{"formula": "ordered Ga0.5Al0.5P(11-20) slab", "sg": "P3m1", "case": "d_slab = 11.5 Å", "xc": "LDA", "electron affinity [eV]": 4.30}
{"formula": "ferroelectric LiNbO3", "sg": "R3c", "case": "(11-20) surface, 10.3 Å film", "xc": "HSE06@PBE", "theoretical smallest direct gap [eV]": 5.055, "expt.": "bulk LiNbO3 (R3c): smallest direct gap 4.0 eV (single crystal, 298 K, direct transition)"}
{"formula": "TiGeSi", "sg": "Imm2", "case": "(010) surface, 5.2 Å film", "xc": "GGA-PBE", "density of states within about 0.2 eV of the Fermi level [states/eV per atom]": 0.771}
{"formula": "FePtNi6", "sg": "Fm-3m", "case": "Cu substituting for Fe, 1 in 4", "xc": "GGA-PBEsol", "density of states within about 0.4 eV of the Fermi level [states/eV per atom]": 1.155, "spin polarisation near the Fermi level [%]": -54.45, "net spin moment of the cell [μB]": 25.3, "largest spin moment on one atom [μB]": 2.957}
{"formula": "Zn3TeO6", "sg": "R3", "case": "neutral Zn monovacancy (site 1 of 3), 40 atoms/cell", "xc": "r²SCAN+D3(BJ)-ATM", "theoretical widest gap near the Fermi level [eV]": 1.821, "theoretical gap between filled and empty levels [eV]": 0.083}
{"formula": "In2O3(0001) slab", "sg": "P3_121", "case": "d_slab = 9.8 Å", "xc": "HSE06+D3(BJ)", "theoretical band gap [eV]": 1.78, "expt.": "bulk In2O3 (Ia-3): band gap 2.6 eV"}
{"formula": "AuIn2(110) slab", "sg": "Fm-3m", "case": "d_slab = 9.2 Å", "xc": "r²SCAN", "work function [eV]": 4.30}
{"formula": "RuNiAl2", "sg": "P4/mmm", "case": "neutral Ni monovacancy, 32 atoms/cell", "xc": "GGA-PBE", "density of states within about 0.4 eV of the Fermi level [states/eV per atom]": 0.381}
{"formula": "TeSe7", "sg": "Pm-3m", "xc": "LDA", "theoretical band gap [eV]": 0.00}
{"formula": "HfO2(100) slab", "sg": "Pca2_1", "case": "d_slab = 7.9 Å", "xc": "r²SCAN", "ionization potential [eV]": 7.42}
{"formula": "TiTaSi4", "sg": "F222", "case": "(110) surface, 8.3 Å film", "xc": "optB88-vdW", "remark": "doubtful: it includes the strain energy of another functional's geometry", "surface energy [J/m²]": 2.46}
{"formula": "Al3As2Sb(100) slab", "sg": "Imm2", "case": "d_slab = 4.1 Å", "xc": "PBEsol+D3(BJ)", "remark": "doubtful: it includes the strain energy of another functional's geometry", "surface energy [J/m²]": 0.87}
{"formula": "Ca2CdGe", "sg": "Fmmm", "case": "Hf at the Ca position (14-fold site), with 12.5% hafnium", "xc": "AM05", "density of states within about 0.4 eV of the Fermi level [states/eV per atom]": 0.468}
{"formula": "SbAsI6", "sg": "R3", "case": "freestanding sheet, N = 2 layers", "xc": "LDA", "remark": "doubtful", "ionization potential [eV]": 5.92}
{"formula": "TiO2", "sg": "P6_422", "case": "F at the O position, with 16.7% fluorine", "xc": "GGA-PBEsol", "net spin moment of the cell [μB]": 1, "largest spin moment on one atom [μB]": 0.252}
{"formula": "In3GaSe2S2", "sg": "Pm", "case": "Cd substituting for Ga, 1 in 4", "xc": "HSE06@PBE", "theoretical widest gap near the Fermi level [eV]": 1.603, "theoretical gap between filled and empty levels [eV]": 0.519, "net spin moment of the cell [μB]": 1, "largest spin moment on one atom [μB]": 0.085}
{"formula": "scheelite-type RbTcO4", "sg": "I4_1/a", "xc": "SevenNet-l3i5 (machine-learned potential)", "volume [Å³ per atom]": 20.2, "expt.": "volume 18.70 Å³/atom (diffraction)"}
{"formula": "In3Ga3S3Te2Se", "case": "sheet", "xc": "GGA-PBE", "remark": "doubtful: it includes the strain energy of another functional's geometry", "energy of formation [eV per atom]": -0.46}
{"formula": "CoNiB", "sg": "Ima2", "xc": "r²SCAN", "density of states within about 0.2 eV of the Fermi level [states/eV per atom]": 0.710, "spin polarisation near the Fermi level [%]": -52.44, "largest spin moment on one atom [μB]": 1.284}
{"formula": "Rb2BiSbAl2O7", "sg": "P3m1", "xc": "r²SCAN", "remark": "doubtful: it includes the strain energy of another functional's geometry", "energy of mixing from Rb2Sb2Al2O7 and Rb2Bi2Al2O7 in the P-3m1 structure [meV/atom]": -1.190}
{"formula": "L10 NiFe(110) slab", "sg": "P4/mmm", "case": "d_slab = 14.0 Å", "xc": "GGA-PBEsol", "surface energy [J/m²]": 2.76}
{"formula": "hexagonal GeSb4Te7", "sg": "P-3m1", "case": "neutral Ge-on-Sb antisite (site 1 of 2), 36-atom cell, from the pure elements", "xc": "SevenNet-0 (machine-learned potential)", "remark": "doubtful: it includes the strain energy of another functional's geometry", "defect formation energy [eV]": 0.03}
{"formula": "Ta2NbWAl12", "sg": "Pmmm", "case": "neutral W-on-Ta antisite defect, relative to the pure elements, supercell of 32 atoms", "xc": "GGA-PBE", "remark": "doubtful: it includes the strain energy of another functional's geometry", "defect formation energy [eV]": 0.88}
{"formula": "Ta3W3C5", "sg": "Cm", "xc": "revPBE", "density of states within about 0.4 eV of the Fermi level [states/eV per atom]": 0.388}
{"formula": "rock-salt ZrN", "sg": "Fm-3m", "case": "(001) surface, 9.2 Å film", "xc": "GGA-PBE", "work function [eV]": 2.18, "expt.": "ZrN (Fm-3m): work function 3.9 eV"}
{"formula": "CoCu4", "sg": "C2/m", "xc": "GGA-PBE", "net moment [μB per atom]": 0.27}
{"formula": "Nb", "case": "slab cut parallel to the (001) plane, slab thickness of about 10 Å", "xc": "LDA", "density of states within about 0.2 eV of the Fermi level [states/eV per atom]": 1.053}
{"formula": "In5GaP6", "sg": "P-4m2", "case": "neutral In monovacancy (site 3 of 3), relative to the pure elements, supercell of 24 atoms", "xc": "LDA", "defect formation energy [eV]": 4.29}
{"formula": "Ge3Si3N8", "sg": "C2", "xc": "LDA", "volume [Å³ per atom]": 10.3}
{"formula": "Hf2SnSe6", "sg": "P-3m1", "xc": "PBE+D3(BJ)", "lattice constant a [Å]": 3.762, "lattice constant c [Å]": 18.27}
{"formula": "Li2TiMoO6", "sg": "R3", "xc": "revPBE", "hole mass (harmonic mean over directions) [m_e]": 1.920}
{"formula": "ZrTiO4", "sg": "I-4m2", "case": "(100) surface, 7.8 Å film", "xc": "PET-MAD-S 1.6+D3(BJ) (machine-learned potential)", "surface energy [J/m²]": 0.95}